First-principles data

TiMnCoSn (F-43m, No. 216)
functional: BEEF-vdW
volume: 14 Å³ per atom

PtSi4 (Ccce, No. 68)
functional: r²SCAN
volume: 15 Å³ per atom

SrZrO3 (Cmcm, No. 63)
functional: PBEsol
volume: 14 Å³ per atom
experiment: SrZrO3 (Pnma): volume 13.79 Å³/atom (diffraction)

VNi (Pm-3m, No. 221)
functional: PBEsol
volume: 12 Å³ per atom

AuPbBi (P3m1), +1% biaxial strain in the (0001) plane
functional: PBEsol
volume: 28 Å³ per atom

PbMg3SeTe3 (Pmm2, No. 25)
functional: r²SCAN
volume: 35 Å³ per atom

Hf4ZrTi3O4 (Cm, No. 8), (010) biaxial strain, ε = -1.6%
functional: PBEsol
volume: 14 Å³ per atom

Ba6MgPbO2 (Fm-3m), +2% biaxial strain in the (001) plane
functional: r²SCAN
volume: 35 Å³ per atom

In2Ga5Sb7 (R3m, No. 160)
functional: PET-OMat-S+D3(BJ) (machine-learned potential)
volume: 31 Å³ per atom

GdO2 (Fm-3m, No. 225)
functional: r²SCAN
volume: 13 Å³ per atom

V5Si (Cmmm), -2% biaxial strain in the (001) plane
functional: r²SCAN
volume: 13 Å³ per atom

Mg3Zn3S4Se2 (P3m1, No. 156), -2% strain applied along the [1-100] axis
functional: HSE06
volume: 22 Å³ per atom

Sr2LuFeO6 (Fm-3m), -2% biaxial strain in the (001) plane
functional: r²SCAN
remark: not the ground state
volume: 12 Å³ per atom

CaYZn2Ga2 (P-3m1, No. 164), (0001) biaxial strain, ε = -1%
functional: PBEsol
volume: 20 Å³ per atom

SnPSe (Pnna, No. 52), (001) biaxial strain, ε = -1%
functional: rev-vdW-DF2
volume: 27 Å³ per atom

Al3Sc2In2N7 (I4/mmm, No. 139), (001) biaxial strain, ε = -1.5%
functional: r²SCAN
volume: 10 Å³ per atom

Al2B6P2Sb5As (Cm, No. 8)
functional: PBEsol
volume: 18 Å³ per atom

PbMg2SeTe2 (P3m1, No. 156), at 2 GPa
functional: r²SCAN
volume: 33 Å³ per atom

Ag4InGaB2S8 (C2, No. 5)
functional: PBEsol
volume: 19 Å³ per atom

SrPdIn (P-62m, No. 189)
functional: PET-OMat-S (machine-learned potential)
volume: 26 Å³ per atom

Zn4TeSSe2 (Cm, No. 8), +2.4% strain applied along the [010] axis
functional: PBEsol
volume: 23 Å³ per atom

NiMn2TiO6 (R3, No. 146)
functional: PBEsol
volume: 10 Å³ per atom

TiPt2S5Se (P3m1), +2% biaxial strain in the (0001) plane
functional: r2SCAN+D3(BJ)
volume: 20 Å³ per atom

Ba3SrMg2Si4O14 (Cm, No. 8), +3% strain applied along the [010] axis
functional: r²SCAN
volume: 15 Å³ per atom

SrInAgSSe2 (Cmcm, No. 63)
functional: r²SCAN
volume: 24 Å³ per atom

Mo4Co3Ir (Pmm2, No. 25), at 2 GPa
functional: PET-OMat-S (machine-learned potential)
volume: 13 Å³ per atom

WCoNi2 (I4/mmm, No. 139)
functional: PBEsol
volume: 11 Å³ per atom

Fe2AgAl3 (P4/mmm)
functional: MACE-MPA-0 (machine-learned potential)
volume: 13 Å³ per atom

Y2AgCd (P4/mmm)
functional: r²SCAN
volume: 25 Å³ per atom

IrAlF6 (R-3, No. 148)
functional: optB88-vdW
volume: 11 Å³ per atom

Ag2SbOF5 (Imm2)
functional: AM05
volume: 20 Å³ per atom

A15 Nb3Pt (Pm-3n, No. 223)
functional: r2SCAN-L
volume: 17 Å³ per atom
experiment: volume 16.96 Å³/atom (diffraction)